compound & symmetry & theory & remark & average volume per atom [Å3/atom] & expt. \\
\hline
La2CdCuSi2 & P-6m2 & GGA-PBEsol & - & 22.4 & - \\
RbMgSbCl6 & P312, no. 149 & GGA-PBEsol & - & 31.2 & - \\
Na2InBiI6 & R3, no. 146 & HSE & - & 42.7 & - \\
In2GaSb3 & I-4m2, no. 119 & GGA-PBEsol & - & 32.6 & - \\
W & Pm-3n, no. 223 & HSEsol+SOC & - & 15.8 & volume = 16.42 Å³/atom (diffraction) \\
Hf2ZnN & C2/m & HSE12s & - & 15.6 & - \\
Sr2Y & R-3m, no. 166 & HSE & - & 46.6 & - \\
Al5PAsSb3 & R3m, no. 160 & PET-OMat-S (machine-learned potential) & - & 26.9 & - \\
InP & P4/nmm, no. 129 & DFT-LDA & - & 21.0 & InP (F-43m): volume = 25.27 Å³/atom (diffraction) \\
PdPtAu2Cu2In2 & C222, no. 21 & r²SCAN & - & 16.0 & - \\
DySc4 & I4/mmm & HSE & doubtful & 27.1 & - \\
Ga2Al2N3Sb & Cmm2, no. 35 & HSE & - & 14.5 & - \\